Computed values

1. CrIr₃ (Pm-3m, No. 221), (111) surface, d_slab = 8.7 Å: DFT (PBEsol) work function 5.43 eV
2. InGaN₂ (Cc, No. 9): hybrid DFT (HSE06) computed widest gap near the Fermi level 1.637 eV, computed gap between filled and empty levels 1.637 eV [measured: In0.5Ga0.5N (alloy, wurtzite, P63mc): band gap 1.75 eV (film, 295 K, optical absorption)]
3. D024 TiPt₃: PBEsol+DMFT largest lasting moment of a d shell in the paramagnet 0.066 μB, largest instantaneous moment of a d shell 1.557 μB
4. Hf₂ZrTiN₂ (Amm2, No. 38), (010) surface, d_slab = 7.5 Å: DFT (LDA) work function 3.79 eV